When the (101) face of Zr$_{2}$Rh (#140) (4.2 Å thick) is calculated with r2SCAN+SOC (remark: doubtful: it includes the strain energy of another functional's geometry), the surface energy is 1.76 J/m².
We ran r2SCAN on the (10-10) surface of C14 YOs2 (P63/mmc) (9.1 Å film) and found that its surface energy is 2.27 J/m².
When the (311) face of cubic SrF$_{2}$ (10.6 Å thick) is calculated with PBEsol, the conduction band minimum below the vacuum level is 0.85 eV.
We ran PBE+D3(BJ) on a sheet of Sb4Se3S3 (Pmn21) (1 layer) (remark: doubtful) and found that its ionization energy is 5.30 eV.
We ran PBE on the (010) surface of In3GaSb4 (Cm) (9.2 Å film) and found that its conduction band minimum below the vacuum level is 3.91 eV.
We ran PBEsol on the (010) face of ordered Mg$_{0.25}$Cd$_{0.25}$Zn$_{0.5}$O (#38) (3.9 Å thick) and found that its work function Φ is 5.68 eV.
We ran PBE on the (100) face of Au$_{3}$In (#59) (9.4 Å thick) and found that its DOS within ~0.2 eV of E$_{F}$ is 0.420 states/eV per atom.
When ordered In$_{1.5}$Ga$_{0.5}$O$_{3}$ (#146) is calculated with PBE (remark: doubtful: it includes the strain energy of another functional's geometry), the E$_{form}$ is -1.54 eV/atom.
We ran PET-MAD-S 1.6 (machine-learned potential) on LaIrSi$_{3}$ (#107) and found that its volume per atom is 18.1 Å^3/atom. Experimentally, it has a volume of 17.99 Å³/atom (diffraction).
We ran LDA on a (100) film of NbSiAs (about 10 Å thick) and found that its DOS within ~0.2 eV of E$_{F}$ is 0.405 states/eV per atom.
We ran HSE06@PBE on the (010) surface of Ta2O5 (Cmmm) (19.7 Å film) and found that its conduction band minimum below the vacuum level is 3.96 eV. As measured, Ta2O5 (phase not stated) has an electron affinity of 3.3 eV.
When NbAs$_{2}$ (#12) is calculated with PBE (remark: doubtful: it includes the strain energy of another functional's geometry), the E$_{form}$ is -0.52 eV/atom.
When the (110) face of TiHfCN (#123) (4.4 Å thick) is calculated with PBE, the work function Φ is 2.83 eV.
We ran MS2 on the (11$\bar{2}$0) face of ordered Mg$_{0.5}$Cd$_{0.5}$S$_{0.5}$Se$_{0.5}$ (#156) (6.2 Å thick) and found that its ionization energy is 6.10 eV.
We ran PBEsol on a neutral V$_{\mathrm{Se}}$ center in cubic Na$_{3}$SbSe$_{4}$ (#217) (calculated in a cell of 32 atoms) and found that its displacement d$_{max}$ of the most displaced host atom is 0.351 Å.
We ran PET-OMat-S (machine-learned potential) on a neutral N vacancy (next to 6 Ti) in WTi3N4 (P-3m1) (32-atom cell, from the pure elements) and found that its E$_{form}$ is 3.21 eV.
When the (11-20) surface of CsRbClI (R3m) (5.1 Å film) is calculated with LAK, the ionization energy is 5.59 eV.
When Mg2Zn3O5 (R3m) is calculated with MACE-MPA-0+D3(BJ) (machine-learned potential), the VRH shear modulus G is 42.94 GPa, the Young's modulus (Voigt–Reuss–Hill average) is 116.3 GPa, the second-order elastic constant C$_{11}$ is 211.1 GPa, the second-order elastic constant C$_{12}$ is 102.5 GPa, the second-order elastic constant C$_{13}$ is 85.69 GPa and the second-order elastic constant C$_{33}$ is 226.5 GPa.
When Ta$_{3}$SbO$_{10}$ (#6) is calculated with PBEsol, the cell parameter a is 5.291 Å, the cell parameter along the b axis is 3.535 Å and the lattice parameter c is 12.41 Å.
When the (110) face of ordered Ge$_{0.5}$Si$_{0.5}$O$_{2}$ (#20) (15.0 Å thick) is calculated with PBE, the ionization energy is 8.43 eV.
When MoCr$_{2}$Si$_{6}$ (#21) is calculated with PET-OMat-S (machine-learned potential), the E$_{form}$ is -0.35 eV/atom.
When the (11$\bar{2}$0) face of 2H-SiC (H-capped slab of thickness 4.6 Å) is calculated with HSE06@PBE, the computed direct band gap is 4.746 eV. Experiment gives bulk SiC (3C, F-43m) a smallest direct gap of 6.0 eV (298 K).
When a neutral Zr$_{\mathrm{Sr}}$ center in SrZrAs$_{2}$ (#166) (calculated in a cell of 28 atoms) is calculated with PBEsol, the average outward breathing displacement of the defect's nearest neighbours is -0.173 Å and the displacement d$_{max}$ of the most displaced host atom is 0.175 Å.
When the (100) face of ordered Zr$_{0.4}$Ti$_{0.6}$N (#12) (9.0 Å thick) is calculated with PBE, the average nearest-neighbor distance ⟨d$_{NN}$⟩ is 2.053 Å, the film thickness t from the outermost nuclear positions is 7.780 Å and the minimum atomic pair distance r$_{min}$ is 1.910 Å.